Calculated properties

Ba2SrZr3O9 (No. 156); OFR2 (remark: doubtful); volume: 14.5 Å³/atom
NbAl (Cmcm); HSE06 hybrid DFT; volume: 16.7 Å³/atom
3R-niobium disulphide; r2SCAN+D3(BJ); volume: 19.4 Å³/atom
SrPd2In5 (Immm); MACE-MPA-0 (machine-learned potential); volume: 24.4 Å³/atom
3C-elemental silver, under biaxial strain of +1.5% in the (111) plane; LAK; volume: 19.7 Å³/atom; vs lab value: unstrained Ag (Fm-3m): volume 17.06 Å³/atom (diffraction)
Li2MgGeSe4 (I-4); r2SCAN meta-GGA; volume: 24.4 Å³/atom
RbPbSbBr6 (No. 149); vdW-DF3-opt1; volume: 38.1 Å³/atom
AgAlS2 (silver aluminium sulfide) (No. 166); HSE06 hybrid DFT; volume: 19.7 Å³/atom; vs lab value: AgAlS2 (P3m1): volume 18.14 Å³/atom (diffraction)